Formula; Symmetry; Theory; Remark; Result; measured
cubic GaAs(110) with a tetragonal BaNb4O6(001) overlayer; -; r²SCAN+rVV10; -; "shortest distance across 2.74 Å; interface dipole -1.84 eV"; -
P4/mmm TiAl(110) on P63/mmc InSe(0001); -; r²SCAN+rVV10; -; "shortest distance across 2.55 Å; interface dipole -0.911 eV"; -
NbGe2/Si(111); -; DFT (r2SCAN); -; interface energy 1.25 J/m²; -
In0.75Al0.25As0.4375P0.5625/InP on InP(001); -; HSE06+SOC; -; "electron barrier from the first layer into the second -0.128 eV; hole barrier from the first layer into the second 0.0968 eV; theoretical first layer's gap 1.42 eV; theoretical second layer's gap 1.38 eV"; -
TiO2(100) [P42/mnm] with a rhombohedral RbLaSe2(10-14) overlayer; -; r²SCAN+rVV10; -; "work of separation 0.676 J/m²; shortest distance across 2.44 Å; interface dipole -1.26 eV"; -
MgNi4Ga3; R-3m; DFT (r2SCAN); -; volume 12 Å³/atom; -
R3m NiS(02-21) on P21/c XeF3(10-1); -; r²SCAN+rVV10 with HSE06 band edges; this method failed a lab check: a barrier's change between two metals on one substrate; "electron barrier 1.27 eV; hole barrier 2.97 eV"; -
cubic MgAl2O4(111) with a rhombohedral NaBiO3(0001) overlayer; -; r²SCAN+rVV10; -; "work of separation 2.14 J/m²; shortest distance across 1.76 Å; interface dipole 0.639 eV"; -
cubic CoSi2(111) with an orthorhombic Cu3Sn(100) overlayer; -; r²SCAN+rVV10; -; "work of separation 2.39 J/m²; shortest distance across 2.28 Å; contact potential -0.510 eV"; -
tetragonal ZrO2(100) with a cubic TiPtSn(110) overlayer; -; r²SCAN+rVV10; -; "work of separation 1.81 J/m²; shortest distance across 1.77 Å; interface dipole 1.63 eV"; -
HfTi2N2; Immm; DFT (r2SCAN); -; "shear modulus 141 GPa; Young's modulus 347 GPa"; -
orthorhombic CaB2O4(001) with a cuprite Cu2O(110) overlayer; -; r²SCAN+rVV10; -; "work of separation 0.778 J/m²; shortest distance across 1.88 Å; interface dipole 1.87 eV"; -
Pbcn CaNb2O6(100) on I-4 ZnAl2Se4(100); -; r²SCAN+rVV10 with HSE06 band edges; -; "valence offset (film less substrate) 2.20 eV; conduction offset (film less substrate) 4.25 eV"; -
2D heterostructure MoSe2/MoTe2; -; r²SCAN+rVV10; -; "binding energy 17.3 meV/Å²; spacing 3.70 Å; interface dipole 0.0883 eV"; -
a-Ta0.9Si0.1O2.45/4H-SiC stack; -; dielectric-dependent PBE0; a learned potential made the glass; theoretical insulator gap 5.79 eV; -
Zn2PN3; Cmc21; hybrid DFT (HSE06); -; theoretical band gap 4.2 eV; band gap = 4.2 eV (powder, N K-edge X-ray emission and absorption spectroscopy)
CsCl-type SmRh(100) contact on cubic KBr(100); -; r²SCAN+rVV10 with HSE06 band edges; "this method failed a lab check: a barrier's change between two metals on one substrate; 4f levels left out"; "electron barrier 1.37 eV; hole barrier 4.14 eV"; -
C2/m As2Te3(001) on Fd-3m Si(100), fit 2; -; r²SCAN+rVV10; -; "work of separation 1.24 J/m²; shortest distance across 2.38 Å; interface dipole -0.0398 eV"; -
orthorhombic Ba2PdF6(100) with a fcc Au(100) overlayer; -; r²SCAN+rVV10; this method failed a lab check: work of separation; work of separation 0.483 J/m²; -
rhombohedral InF3(10-14) with a monoclinic ZnWO4(110) overlayer; -; r²SCAN+rVV10; -; "work of separation 1.67 J/m²; shortest distance across 1.99 Å; interface dipole -1.22 eV"; -
Fm-3m Ir(100) on Pa-3 RuS2(100); -; r²SCAN+rVV10 with HSE06 band edges; this method failed a lab check: a barrier's change between two metals on one substrate; "electron barrier 0.500 eV; hole barrier 1.25 eV"; -
a-HfO2 with a Ti3La overlayer; -; r²SCAN with HSE06 band edges; "a learned potential made the glass; doubtful"; hole barrier 4.53 eV; -
Fm-3m TbTe(100) on C2/m CuAl(001); -; r²SCAN+rVV10; -; "work of separation 1.48 J/m²; shortest distance across 2.57 Å; contact potential -1.01 eV"; -
hexagonal Be(0001) contact on trigonal Si3N4(10-10); -; r²SCAN+rVV10 with HSE06 band edges; this method failed a lab check: a barrier's change between two metals on one substrate; "electron barrier 4.38 eV; hole barrier 1.76 eV"; -
ML MoSi2N4 on a Co(0001) electrode; -; r²SCAN+rVV10; -; "unrelaxed work of separation 0.468 J/m²; spacing 3.09 Å; work function of the contact 5.02 eV; change of vacuum level on adding the sheet -1.14 eV"; -
hexagonal V2AlC(0001) with a γ′-Cu3Al(001) overlayer; -; r²SCAN+rVV10; -; "work of separation 4.27 J/m²; shortest distance across 2.51 Å; contact potential -0.0745 eV"; -
Pna21 MgSiN2(010) on I-42d CuInSe2(101); -; r²SCAN+rVV10; -; "work of separation 0.964 J/m²; shortest distance across 1.85 Å; interface dipole -0.620 eV"; -
film of Co(0001) on bixbyite-structured In2O3(110); -; r²SCAN+rVV10; this method failed a lab check: a work of adhesion's change between two substrates; "work of separation 2.00 J/m²; work of adhesion (at most twice the metal's surface energy) 2.00 J/m²; contact angle 102 degrees"; -
FeCl2 in bilayer form; -; r²SCAN+rVV10; -; "work of separation 0.206 J/m²; shear stiffness 11.0 GPa/nm; gap between the layers' outermost nuclei 3.08 Å"; -
SrGeO3/NaTaO3 on SrGeO3(001); -; a dielectric-dependent hybrid+SOC; -; "hole barrier from the first layer into the second 0.405 eV; theoretical first layer's gap 2.57 eV; theoretical second layer's gap 4.48 eV"; -
orthorhombic Cs2Se3(010)/rock-salt NiO(100); -; r²SCAN+rVV10 with HSE06 band edges; -; "valence offset (film less substrate) 0.287 eV; conduction offset (film less substrate) -2.70 eV"; -
TiSi/Ge(110); -; r²SCAN with HSE06 band edges; -; "electron barrier 0.529 eV; hole barrier 0.123 eV"; -